[LDA] D019 V3Sn (P63/mmc): volume = 14.7 Å³/atom; vs measured: volume 15.99 Å³/atom (diffraction)
[PBEsol] β-cupric pyrophosphate: volume = 11.1 Å³/atom; vs measured: volume 10.91 Å³/atom (diffraction)
[LDA] SnSiO4 (Cmmm, #65): lowest optical phonon at the zone centre (negative if imaginary) = 134.8 cm⁻¹
[LDA] Ga3Al2P5 (R3m): hole mass (harmonic mean over directions) = 0.253 m_e
[rev-vdW-DF2] AlBAs2 (C2/m): density = 4.227 g/cm³, mean distance to the nearest neighbour = 2.104 Å, lattice constant a = 12.58 Å, lattice constant b = 3.633 Å, lattice constant c = 6.537 Å, β of the conventional cell = 99.20 °
[r2SCAN] WMo2N3 (Cmc21, #36), under biaxial strain of +0.75% in the (001) plane: longest distance from Mo to its first shell of neighbours = 2.207 Å, strain normal to the (001) plane = -0.448 %
[PBE] CuO (P63mc): density of states within about 0.2 eV of the Fermi level = 1.120 states/eV per atom, mean Fermi velocity = 2.277 10⁵ m/s
[SevenNet-l3i5 (machine-learned potential)] KBa4Sb3O (I4/mcm), -2.25% biaxial strain in the (010) plane: energy relative to the unstrained cell = 4.919 meV/atom, mean in-plane stress, positive in tension = -0.951 GPa
[PBE+U] Ni2SeO4 (P4122, #91): formation energy = -1.05 eV/atom
[AM05] HfNiGeSi (Pmn21), +2.4% biaxial strain in the (010) plane, other dimensions held: theoretical band gap = 0.00 eV
[PBEsol] cubic ZnIn2S4 (Fd-3m): theoretical band gap = 1.27 eV; vs measured: band gap 2.4 eV (spinel, 80 K, photoluminescence and resonant Raman)
[SevenNet-0 (machine-learned potential)] Ga5AlPAs5 (P3m1, #156), uniaxial strain ∥ [1-100]: +1%: volume = 23.3 Å³/atom
[AM05] NbWCo6 (P-6m2, #187), under biaxial strain of -1.2% in the (0001) plane: density of states within about 0.2 eV of the Fermi level = 0.925 states/eV per atom
[HSE06@PBE] Na2AuP (Cmcm), +0.5% uniaxial strain along [001]: theoretical smallest direct gap = 0.812 eV
[PBE0@PBE] Rb2SnO2 (P212121, #19), under biaxial strain of -1.5% in the (001) plane: theoretical band gap = 3.84 eV
[PBEsol] Sc2AlGaO6 (R3, #146), (0001)-plane biaxial strain: +2.4%, cell clamped out of plane: mean distance to the nearest neighbour = 1.970 Å, shortest distance from Ga to its first shell of neighbours = 1.965 Å, longest distance from Ga to its first shell of neighbours = 2.141 Å
[WC] W2Mo2S7Se (Pm, #6), -3% [010] uniaxial strain, lateral dimensions fixed (remark: doubtful): mean electron effective mass = 0.56 m_e
[SevenNet-0 (machine-learned potential)] SrAl2ZrO6 (R32, #155): volume = 10.5 Å³/atom
[MACE-MPA-0 (machine-learned potential)] TlKPb2I6 (P4/mmm, #123): lowest optical phonon at the zone centre (negative if imaginary) = -42.31 cm⁻¹
[PBE+D3(BJ)] W3SnS5Se3 (P3m1), -4.5% uniaxial strain along [11-20]: volume = 18.9 Å³/atom
[HSE06@PBE] MgTaNbO6 (P-421m, #113), uniaxial strain ∥ [001]: -2.4%: theoretical smallest direct gap = 4.380 eV
[PBE+D3] Ga3AlP4 (Amm2, #38), at a pressure of 6 GPa: volume = 19.3 Å³/atom
[PBE] willemite-II Si3N4 (I-43d), +1% uniaxial strain along [001]: density = 3.401 g/cm³, mean distance to the nearest neighbour = 1.756 Å, shortest distance from N to its first shell of neighbours = 1.756 Å, longest distance from N to its first shell of neighbours = 1.758 Å, mean transverse strain = -0.341 %; vs measured: unstrained Si3N4 (phase not stated): density 3.2 g/cm³ (fiber)
[r2SCAN] CuZnSn2O6 (R3) (remark: doubtful: it includes the strain energy of another functional's geometry): formation energy = -1.56 eV/atom